How well do first-principles methods describe Gd4BC2Br3 (P21/m)?

Volume: calculated: r2SCAN 21.42 Å³/atom | experiment: 21.02 Å³/atom (diffraction)